MACE-MPA-0 (machine-learned potential) gives CaZnO$_{2}$ [Cmcm] (remark: without LO-TO splitting) a maximum zone-center phonon frequency (no LO-TO splitting) of 566 cm^-1.
HSE predicts that MgZn$_{5}$Se$_{6}$ [P3m1] has a calculated band gap of 2.6 eV.
GGA-PBEsol predicts that In$_{2}$AlGaNAs$_{3}$ [Cm] (remark: doubtful: the gap is so narrow that the bands may be crossed or inverted) has a calculated band gap of 0.0 eV.
HSE gives WRu$_{3}$C$_{4}$ [R3m] (remark: without LO-TO splitting) a maximum zone-center phonon frequency (no LO-TO splitting) of 785 cm^-1.
BEEF-vdW predicts that Mo$_{2}$RuNi [P4/mmm] has a lowest zone-centre optic mode frequency (negative when imaginary) of 137.9 cm^-1.
HSE predicts that In$_{5}$P$_{3}$As$_{2}$ [C2] has a calculated minimum vertical band gap of 0.965 eV. Measurements on In5P3As2 (alloy, F-43m) find a band gap of 0.93 eV (film, 4 K, photoluminescence).
r²SCAN predicts that VMo$_{2}$ [I4/mmm] has a unit cell dimension a of 3.095 Å, a lattice parameter c of 9.282 Å, a calculated density of 9.068 g/cm³ and an average nearest-neighbor distance ⟨d$_{NN}$⟩ of 2.674 Å.
PBEsol+D3 gives SrMg$_{3}$Ge$_{2}$ [Pn$\bar{3}$m] (remark: doubtful: it includes the strain energy of another functional's geometry) a heat of formation of -0.2 eV atom⁻¹.
GGA-PBEsol predicts that LiBaAlSb$_{2}$ [I$\bar{4}$m2] has a heat of formation of -0.7 eV atom⁻¹.
optB86b-vdW gives NiPtBr$_{6}$ [R$\bar{3}$] (remark: not the ground state; doubtful: the gap is so narrow that the bands may be crossed or inverted) a calculated band gap of 0.1 eV.
r²SCAN predicts that CoNiGe$_{4}$ [R$\bar{3}$m] (pressurized to 7.5 GPa) has a lowest zone-centre optic mode frequency (negative when imaginary) of 81.00 cm^-1.
GGA-PBEsol gives W2GaC [P63/mmc] (at 6 GPa) an average volume per atom of 13 Å3/atom.
r²SCAN gives BaSrCu$_{4}$O$_{6}$ [C2/m] an average volume per atom of 14 Å3/atom.
rVV10 gives TiZr$_{2}$S$_{6}$ [C2/m] an average volume per atom of 22 Å3/atom.
r²SCAN gives TaNbWMo [F$\bar{4}$3m] an average volume per atom of 17 Å3/atom.
GGA-PBEsol gives Rb$_{2}$Na$_{2}$STe [P4mm] a lowest zone-centre optic mode frequency (negative when imaginary) of 49.06 cm^-1, an average high-frequency dielectric constant of 4.061, a lattice thermal conductivity (κ$_{xx}$ + κ$_{yy}$ + κ$_{zz}$)/3 at 300 K of 0.840 W/m·K, a basal-plane (⊥ c) lattice thermal conductivity at T = 300 K of 0.926 W/m·K, a c-axis component of the lattice thermal conductivity tensor at 300 K of 0.667 W/m·K and an isotopically pure lattice thermal conductivity κ$_{pure}$ at 300 K, averaged over x, y and z of 0.842 W/m·K.